Calculated properties

Pt7Sb (space group Fm-3m) was studied in PBEsol+SOC, where its superconducting gap equals 0.068 meV, its London penetration depth equals 74 nm, its coherence length equals 490 nm, its Sommerfeld coefficient with phonon enhancement equals 31 mJ/(K² mol of formula units), its states of both spins at Fermi level equals 1.13 per eV per atom and its plasma energy equals 3.2 eV.
Within r2SCAN meta-GGA, InAlN2 (space group Pmc21) is found to have a percent change of axes for 1 percent of volume (a) of 0.36, a percent change of axes for 1 percent of volume (b) of 0.32 and a percent change of axes for 1 percent of volume (c) of 0.31.
PtSi (space group I4/mcm) was studied in r2SCAN meta-GGA, where its plasma energy equals 3.2 eV, its root mean square Fermi speed equals 0.71 ×10⁶ m/s, its coupling weighted logarithmic mean phonon energy equals 13 meV, its coupling weighted root mean square phonon energy equals 26 meV, its lambda times mean square phonon energy equals 120 meV² and its phonon energy below which half of lambda lies equals 11 meV. Measurements on PtSi (Pnma) find a plasma energy of 3.69 eV (film, IR ellipsometry).
Cs2AlP3O10 (space group P2_1/c) was studied in r2SCAN meta-GGA, where its mean on site force constant (Cs) equals 32 N/m, its mean on site force constant (Al) equals 298 N/m, its mean on site force constant (P) equals 1053 N/m and its mean on site force constant (O) equals 383 N/m.
Within r2SCAN meta-GGA, Ag2GeTeO6 (space group P-31c) (at 300 K) is found to have a lattice thermal conductivity within one 100 nm grain (a) of 2.6 W/(m K), a lattice thermal conductivity within one 100 nm grain (b) of 2.6 W/(m K) and a lattice thermal conductivity within one 100 nm grain (c) of 0.86 W/(m K).
Within r2SCAN meta-GGA, Al2TeO6 (space group P4_2/mnm) (at 300 kelvin) is found to have a cubic forces at classical thermal displacements percent of harmonic of 11, a four phonon percent of heat carrying phonons scattering of 2 and a tunnelling percent of conductivity of 1.
Within r2SCAN+SOC, electrons in CaMgTe2 (space group R-3m) is found to have a Seebeck coefficient at 600 K (doping 1e+18 per cm³) of -616 μV/K, a Seebeck coefficient at 600 K (doping 1e+19 per cm³) of -418 μV/K, a Seebeck coefficient at 600 K (doping 1e+20 per cm³) of -232 μV/K and a Seebeck coefficient at 600 K (doping 1e+21 per cm³) of -95 μV/K.
Within r2SCAN+rVV10, Ba4Ga2Te2S5 (space group P4/mbm) (at 300 kelvin) is found to have a frequency below which heat is carried (50%) of 33 cm-1 and a frequency below which heat is carried (90%) of 74 cm-1.
Electrons in K2PdC2 (space group P-3m1) was studied in r2SCAN+SOC, where its highest power factor over relaxation time (300 K) equals 10 ×10¹⁰ W/(m K² s), its highest power factor over relaxation time (600 K) equals 28 ×10¹⁰ W/(m K² s) and its highest power factor over relaxation time (900 K) equals 46 ×10¹⁰ W/(m K² s).
Within DFT (PBEsol), Co2Pt3Cu (space group P4/mmm) is found to have an electron phonon coupling lambda (carriers by spin, minority) of 0.41 and a transport electron phonon coupling (carriers by spin, minority) of 0.50.
Within r2SCAN meta-GGA, Y2Zr2O5Se2 (space group I4/mmm) (remark: has imaginary modes) is found to have a most imaginary phonon frequency of -48 cm-1, a highest phonon frequency of 940 cm-1 and a highest longitudinal phonon frequency at gamma of 940 cm-1.
Within r2SCAN meta-GGA, ThRhSi3 (space group I4mm) is found to have a superconducting gap of 0.097 meV, a London penetration depth of 59 nm, a coherence length of 880 nm, a Sommerfeld coefficient with phonon enhancement of 5.3 mJ/(K² mol of formula units), a states of both spins at Fermi level of 0.32 per eV per atom and a plasma energy of 4.0 eV.
Within r2SCAN meta-GGA, AlTi4N3 (space group P6_3/mmc) is found to have a vibrational free energy (50 K) of 72 meV/atom, a vibrational free energy (100 K) of 71 meV/atom, a vibrational free energy (200 K) of 66 meV/atom, a vibrational free energy (298 K) of 53 meV/atom, a vibrational free energy (600 K) of -20 meV/atom and a vibrational free energy (1000 K) of -172 meV/atom.
Within r2SCAN meta-GGA, Y2CuGe4O12 (space group P-1) (at 300 kelvin) is found to have a lattice thermal conductivity (a) of 4.0 W/(m K), a lattice thermal conductivity (b) of 3.9 W/(m K) and a lattice thermal conductivity (c) of 3.8 W/(m K).
Within r2SCAN meta-GGA, CaAlPO (space group Pmc2_1) is found to have a largest Pockels coefficient of 1.29 pm/V, a largest n3r of 13.6 pm/V and a largest n3r over the permittivity along the field of 1.66 pm/V.
β′-As2Te3 was studied in r2SCAN+SOC (remark: The undoped crystal's own electrons and holes change the coefficient by 10 μV/K or more up to 10¹⁹ per cm³ at 600 K and up to 10²⁰ at 900 K, and the second set's often at heavier doping and lower temperature too. Those values, of which some even have their sign reversed, hang on the gap, and on giving electrons and holes the same relaxation time. r2SCAN usually makes a gap too narrow. In the DFT code and without spin-orbit coupling, HSE06 gives these bands a gap of 0.62 eV), where its undoped conductivity over relaxation time (300 K) equals 0.010 ×10¹⁸ per Ω m s, its undoped conductivity over relaxation time (600 K) equals 0.52 ×10¹⁸ per Ω m s and its undoped conductivity over relaxation time (900 K) equals 2.5 ×10¹⁸ per Ω m s.
Within r2SCAN meta-GGA, HfGeO4 (space group I4_1/a) is found to have an isochoric specific heat at 298 K of 0.338 J/(g K).
MgFe2SnO6 (space group R3) (at 300 K) was studied in r2SCAN+U, where its frequency below which heat is carried (50%) equals 74 cm-1 and its frequency below which heat is carried (90%) equals 170 cm-1.
SmFe3(BO3)4 (space group R32) was studied in r2SCAN+U and HSE06, where its electronic permittivity equals 3.86, its ionic permittivity equals 14.4, its refractive index equals 1.97, its birefringence equals 0.083, its reflectance below the gap equals 0.106 and its electronic polarisability equals 23.6 Å³ per formula unit.
Within r2SCAN+U and HSE06, Co(BF4)F (space group C2/c) is found to have a strongest infrared line of 1022 cm-1, a strongest infrared line's intensity of 792 km/mol, a total infrared intensity of 2749 km/mol and a highest polar longitudinal frequency of 1150 cm-1.
Within r2SCAN meta-GGA, La(H2PO2)3 (space group P-1) is found to have a highest phonon frequency of 2483 cm-1, a highest longitudinal phonon frequency at gamma of 2483 cm-1, a mean phonon frequency of 796 cm-1, a Debye temperature of the mean phonon frequency of 1528 K, a widest phonon gap of 1181 cm-1 and a zero point energy of 148.1 meV/atom.
Within r2SCAN+SOC, electrons in Tl2HgGeTe4 (space group I-42m) (remark: The undoped crystal's own electrons and holes change the coefficient by 10 μV/K or more up to 10¹⁸ per cm³ at 300 K, up to 10¹⁹ at 600 K and up to 10²⁰ at 900 K, and the second set's often at heavier doping and lower temperature too. Those values hang on the gap, and on giving electrons and holes the same relaxation time. r2SCAN usually makes a gap too narrow. HSE06 gives these bands a gap of 0.32 eV) is found to have a highest power factor over relaxation time (300 K) of 8.6 ×10¹⁰ W/(m K² s), a highest power factor over relaxation time (600 K) of 25 ×10¹⁰ W/(m K² s) and a highest power factor over relaxation time (900 K) of 42 ×10¹⁰ W/(m K² s).
Within HSE06+SOC, BaAuSe3 (space group P2_1/m) is found to have a undoped Seebeck coefficient (best conducting, 300 K) of -3 μV/K, a undoped Seebeck coefficient (best conducting, 600 K) of -1 μV/K, a undoped Seebeck coefficient (best conducting, 900 K) of -1 μV/K, a undoped Seebeck coefficient (second, 300 K) of 9 μV/K, a undoped Seebeck coefficient (second, 600 K) of 17 μV/K and a undoped Seebeck coefficient (second, 900 K) of 16 μV/K.
Ba2YAlS5 (space group Cmc2_1) (at 600 kelvin) was studied in r2SCAN+rVV10, where its frequency below which heat is carried in 100 nm grains (50%) equals 55 cm-1 and its frequency below which heat is carried in 100 nm grains (90%) equals 176 cm-1.